{"compound": "Rb2MnS2", "space_group": "Ibam, orthorhombic", "method": "r2SCAN", "remark": "not the ground state", "lattice constant a [Å]": 7.085, "lattice constant b [Å]": 13.24, "lattice constant c [Å]": 6.392, "density [g/cm³]": 3.211, "mean distance to the nearest neighbour [Å]": 2.809, "measured": "a = 7.119, b = 13.14, c = 6.295 Å (diffraction, on the paper's own axes)"}
{"compound": "ferroelectric LiNbO3", "system": "uniaxially strained by +2.4% along [11-20]", "method": "PBE", "lattice constant a [Å]": 5.198, "lattice constant c [Å]": 13.95, "density [g/cm³]": 4.446, "mean distance to the nearest neighbour [Å]": 1.924, "shortest distance from Nb to its first shell of neighbours [Å]": 1.872, "longest distance from Nb to its first shell of neighbours [Å]": 1.911, "measured": "unstrained LiNbO3 (R3c): a = 5.15, c = 13.867 Å (298 K); unstrained LiNbO3 (trigonal, R3c): density 4.644 g/cm³ (293 K)"}
{"compound": "KLaHf2Se6", "space_group": "P4/mmm, tetragonal", "system": "under an applied pressure of 8 GPa", "method": "PBE", "lattice constant a [Å]": 5.026, "lattice constant c [Å]": 10.09, "density [g/cm³]": 6.573, "mean distance to the nearest neighbour [Å]": 2.708, "shortest distance from La to its first shell of neighbours [Å]": 3.334, "longest distance from La to its first shell of neighbours [Å]": 3.554}
{"compound": "α-W", "method": "PBE", "lattice constant a [Å]": 3.183, "density [g/cm³]": 18.94, "mean distance to the nearest neighbour [Å]": 2.756, "shortest distance from W to its first shell of neighbours [Å]": 2.756, "longest distance from W to its first shell of neighbours [Å]": 2.756, "measured": "a = 3.165 Å (cubic, 293 K, asymmetric X-ray film method), density 19.3 g/cm³ (bulk)"}
{"compound": "ordered Sn0.2Si0.8C", "space_group": "I-4m2, tetragonal", "method": "PBE", "lattice constant a [Å]": 3.187, "lattice constant c [Å]": 22.70, "density [g/cm³]": 4.192, "mean distance to the nearest neighbour [Å]": 1.934}
{"compound": "Nb5N6", "space_group": "P63/mcm, hexagonal", "system": "(11-20) in-plane biaxial strain of +3%", "method": "LDA", "lattice constant a [Å]": 5.247, "lattice constant c [Å]": 10.57, "density [g/cm³]": 7.417, "mean distance to the nearest neighbour [Å]": 2.138, "shortest distance from Nb to its first shell of neighbours [Å]": 2.126, "longest distance from Nb to its first shell of neighbours [Å]": 2.207, "measured": "unstrained Nb5N6 (P63/mcm): a = 5.193, c = 10.38 Å (diffraction)"}
{"compound": "Ba2TiSnO6", "space_group": "P4/mmm", "system": "-0.75% biaxial strain in the (110) plane", "method": "PBEsol", "lattice constant a [Å]": 4.062, "lattice constant c [Å]": 8.037, "density [g/cm³]": 6.729, "mean distance to the nearest neighbour [Å]": 2.159, "shortest distance from Ti to its first shell of neighbours [Å]": 1.934, "longest distance from Ti to its first shell of neighbours [Å]": 2.031}
{"compound": "In6Se5S", "system": "2D sheet, uniaxial strain of -1% parallel to the shortest primitive vector", "method": "r2SCAN", "lattice constant a [Å]": 3.971, "lattice constant b [Å]": 20.89, "mean distance to the nearest neighbour [Å]": 2.616, "height between the outermost atoms [Å]": 5.386, "shortest distance from In to its first shell of neighbours [Å]": 2.538, "longest distance from In to its first shell of neighbours [Å]": 2.798}
{"compound": "SnSe", "system": "2D sheet", "method": "PBE", "lattice constant a [Å]": 4.286, "lattice constant b [Å]": 4.389, "mean distance to the nearest neighbour [Å]": 2.721, "height between the outermost atoms [Å]": 2.753, "shortest distance from Sn to its first shell of neighbours [Å]": 2.721, "longest distance from Sn to its first shell of neighbours [Å]": 3.236}
{"compound": "InGaO3", "space_group": "R3c, rhombohedral", "system": "(11-20) in-plane biaxial strain of -3%", "method": "PBE", "lattice constant a [Å]": 5.243, "lattice constant c [Å]": 13.62, "density [g/cm³]": 6.961, "mean distance to the nearest neighbour [Å]": 1.979, "shortest distance from O to its first shell of neighbours [Å]": 1.933, "longest distance from O to its first shell of neighbours [Å]": 2.299}
{"compound": "Sr3SiSe", "space_group": "P3m1, trigonal", "system": "under an applied pressure of 1 GPa", "method": "PBE", "lattice constant a [Å]": 4.929, "lattice constant c [Å]": 7.995, "density [g/cm³]": 3.652, "mean distance to the nearest neighbour [Å]": 3.112, "shortest distance from Sr to its first shell of neighbours [Å]": 2.923, "longest distance from Sr to its first shell of neighbours [Å]": 3.836}
{"compound": "Mn3Fe4Co", "space_group": "C2/m, monoclinic", "system": "uniaxially strained by +2% along [100]", "method": "PBEsol", "remark": "doubtful", "lattice constant a [Å]": 8.027, "lattice constant b [Å]": 5.481, "lattice constant c [Å]": 5.638, "density [g/cm³]": 8.482, "mean distance to the nearest neighbour [Å]": 2.416, "shortest distance from Fe to its first shell of neighbours [Å]": 2.416}